We ran r²SCAN+rVV10 on Sc5Bi4Te (I4/m, tetragonal) and found that its bulk modulus is 67 GPa.

When RhV4S8 (P-1) is calculated with r2SCAN meta-GGA, the bulk modulus is 74 GPa.

We ran G0W0@r²SCAN (with r²SCAN's spin-orbit coupling added) on MgSc2HfTe6 (P-31m, trigonal) and found that its calculated least direct gap by G0W0 with spin-orbit coupling is 1.88 eV and its calculated excess of the least direct gap over the band gap by G0W0 with spin-orbit coupling is 0.73 eV.

When HoAgO2 (R-3m, rhombohedral) is calculated with r2SCAN meta-GGA, the volume is 16 Å³ per atom.

We ran r²SCAN+rVV10 on CoZr16Br31 (R3m) and found that its bulk modulus is 35 GPa.

When ordered Na0.4Li1.6O (P4/nmm, tetragonal) is calculated with r2SCAN meta-GGA, the magnetic moment is 0.0 μB per atom.

We ran the study of a defect (r²SCAN, against HSE06's band edges, with one trapped carrier's self-interaction removed) on As on Se's site in Zn2Al2Se5 (Cmc21) and found that its defect's formation energy in mid-gap, under the growth that favours it is 0.23 eV.

Measurements on MnFe4Si3 (alloy, P63/mcm) find a saturation moment per atom of 0.9523 μB (20 K, vibrating-sample magnetometry). We ran r2SCAN meta-GGA on MnFe4Si3 (Cmcm, orthorhombic) and found that its magnetic moment is 0.0 μB per atom.

When La3Cu3P4 (C2/m) (no spin) is calculated with r2SCAN meta-GGA, the formation energy is -1.1 eV per atom.

We ran r2SCAN meta-GGA on brianite (Na2CaMg(PO4)2) and found that its shear modulus is 51 GPa and its Young's modulus is 130 GPa.

We ran r2SCAN meta-GGA on CuNi40IrTe32 (Pm, monoclinic) and found that its density is 7.95 g/cm³, its energy above competing phases is 21 meV/atom, its cohesive energy is 3.80 eV/atom and its states at Fermi level is 0.66 per eV per atom.

When Sr3Ni4 (P-3m1) is calculated with r²SCAN+rVV10, the calculated band gap is 0.0 eV.

When cubic perovskite YRh3B is calculated with GGA-PBEsol, the formation energy is -0.8 eV per atom.

When Zr4PdCuGe4P2S2 (I4/mmm) is calculated with r2SCAN meta-GGA, the formation energy is -0.9 eV per atom.

We ran r²SCAN+U on HgMoO4 (Cmcm) and found that its density is 5.88 g/cm³ and its energy above competing phases is 67 meV/atom.

We ran r2SCAN meta-GGA on the (001) face of TaCo4Ga3 (Pmmn, orthorhombic) (remark: on (001), O next to Co and Ga, H to Co) and found that its energy of H2O's fragments side by side in r2SCAN is -0.15 eV.

When Y2Co3Si6 (P-3m1) is calculated with r2SCAN meta-GGA, the shear modulus is 83 GPa and the Young's modulus is 209 GPa.

When the (311) face of MnRuTe (F-43m, cubic) is calculated with r2SCAN meta-GGA, the surface energy is 1.2 J/m².

When Rb2CaHfO4 (Pbcm, orthorhombic) is calculated with HSE06 hybrid DFT, the calculated least direct gap is 5.55 eV.

When RbNaY2O4 (P63/mmc) is calculated with r2SCAN meta-GGA, the volume is 15 Å³ per atom.

When the (100) face of CoNi12Ga2Sb (P4/mmm, tetragonal) is calculated with r2SCAN meta-GGA, the surface energy is 2.2 J/m².

When Sr5N3 (Cmcm, orthorhombic) is calculated with r²SCAN+rVV10 (remark: the magnetic order is undecided), the largest atomic moment is 0.06 μB, the magnetisation is 0.04 T and the size of the spin polarisation at Fermi level is 61 %.

We ran r2SCAN meta-GGA on MgW2N4 (Pnnm, orthorhombic) and found that its magnetic moment is 0.0 μB per atom.

When SrZr(PO4)2 (P-1, triclinic) is calculated with r2SCAN meta-GGA, the magnetic moment is 0.0 μB per atom.